Calculated properties

- tetragonal Ta2Ge in I4/mmm, tetragonal: r2SCAN+SOC volume 17.0 Å³ per atom
- Li2Ba2PAs in P-6m2: PBEsol (remark: doubtful) static dielectric constant κ 30.2
- CdScSe2 in P4/mmm: PBEsol volume 21.5 Å³ per atom
- hexagonal Ti4ZnInN2 in P-6m2, hexagonal: HSE06 volume 13.6 Å³ per atom
- blue gold (AuIn2): PBEsol+SOC calculated band-gap energy 0.00 eV [measured: band gap = 0 eV (a metal, no gap)]
- hexagonal CsRbLu2O4 in P-6m2, hexagonal: N12 average electronic part of the relative permittivity 3.820, static refractive index n(0) averaged over directions 1.954, extraordinary minus ordinary refractive index -0.068
- rhombohedral In2Ga5P3Sb4 in R3m, rhombohedral: PET-OMat-S (machine-learned potential) VRH shear modulus G 30.01 GPa, modulus of elasticity (Hill average) 75.24 GPa, elastic constant C11 95.44 GPa, elastic constant C12 31.27 GPa, elastic constant C13 24.74 GPa, elastic constant C33 105.3 GPa
- monoclinic SiSSe in C2/m, monoclinic, at 2 GPa: LDA (remark: doubtful: it relaxed to a cell whose proportions differ from the given one's by over 8%) volume 22.3 Å³ per atom
- Ti3TaIn2 in P-3m1: PET-MAD-S 1.6 (machine-learned potential) min. optical phonon freq. at Γ (imag. as negative) 75.50 cm^-1
- tetragonal Pt2PdZn4 in I4/mmm, tetragonal: HSE06 calculated band-gap energy 0.00 eV
- cubic Rb2CaZnF6 in Fm-3m, cubic: PBEsol (remark: doubtful) directionally averaged hole effective mass (harmonic mean) 1.967 m_0
- tetragonal BaIrGe in P4/nmm, tetragonal, -3% biaxial strain in the (001) plane: PBEsol volume 27.1 Å³ per atom
- orthorhombic MgZn3Se3Te in Amm2, orthorhombic: LDA heat of formation -0.72 eV atom⁻¹
- cubic ScIr2In in Fm-3m, cubic: TM heat of formation -0.64 eV atom⁻¹
- cubic ZrPdSn in F-43m, cubic: r²SCAN min. optical phonon freq. at Γ (imag. as negative) 173.3 cm^-1
- chalcopyrite CdSnAs2: PET-OMat-S (machine-learned potential) volume 29.6 Å³ per atom
- rhombohedral CaZrN2 in R-3m, rhombohedral, +1% biaxial strain in the (0001) plane, other dimensions held: r²SCAN calculated band-gap energy 0.88 eV
- Ba2CdO3 in Immm: r²SCAN (remark: doubtful: two programs disagree under PBEsol) heat of formation -2.22 eV atom⁻¹
- tetragonal SrIr2B2N in I4/mmm, tetragonal, at 5 GPa: r²SCAN volume 12.4 Å³ per atom
- tetragonal Mg4HfAg in P4/mmm, tetragonal: TM heat of formation 0.00 eV atom⁻¹
- tetragonal La3Zn2Ga in P4/mmm, tetragonal, +0.75% biaxial strain in the (100) plane: BLYP N(E) within ~0.2 eV of EF 1.167 states/eV per atom, strain energy 0.759 meV/atom, mean in-plane stress σ∥ (positive = tensile) 0.525 GPa
- tetragonal Ag2CuTaTe4 in P-42m, tetragonal, at 6 GPa: PBEsol (remark: without LO-TO splitting) highest Γ-point phonon frequency 228 cm^-1
- monoclinic Sc2SeS2 in Pm, monoclinic: r2SCAN+D3(BJ)-ATM average electronic part of the relative permittivity 7.076, static refractive index n(0) averaged over directions 2.660
- monoclinic H4NiO2Br2 in C2/m, monoclinic: PBEsol volume 14.2 Å³ per atom
- La3AuGa2 in P4/mmm: HSE06 volume 27.0 Å³ per atom
- trigonal TlSiS3 in P-31m, trigonal, +1.5% biaxial strain in the (0001) plane, other dimensions held: vdW-DF3-opt1 (remark: without LO-TO splitting) highest Γ-point phonon frequency 503 cm^-1
- rhombohedral La2OSeF2 in R-3m, rhombohedral: r²SCAN volume 18.5 Å³ per atom
- monoclinic Cs2KInCl4 in P2/m, monoclinic: PBEsol volume 35.5 Å³ per atom
- rhombohedral VN2S6 in R3, rhombohedral, +1.5% biaxial strain in the (0001) plane: r2SCAN+D3(BJ) N(E) within ~0.2 eV of EF 0.376 states/eV per atom, strain energy 3.675 meV/atom, mean in-plane stress σ∥ (positive = tensile) 2.275 GPa
- Cr3Si-type Ti3Pt, at 4.5 GPa: HSE06 N(E) within ~0.2 eV of EF 0.872 states/eV per atom
- orthorhombic TiRuAl4 in Amm2, orthorhombic: r²SCAN heat of formation -0.49 eV atom⁻¹
- tetragonal Al5P4As in I-4m2, tetragonal: r²SCAN (remark: doubtful) me* 0.34 m_0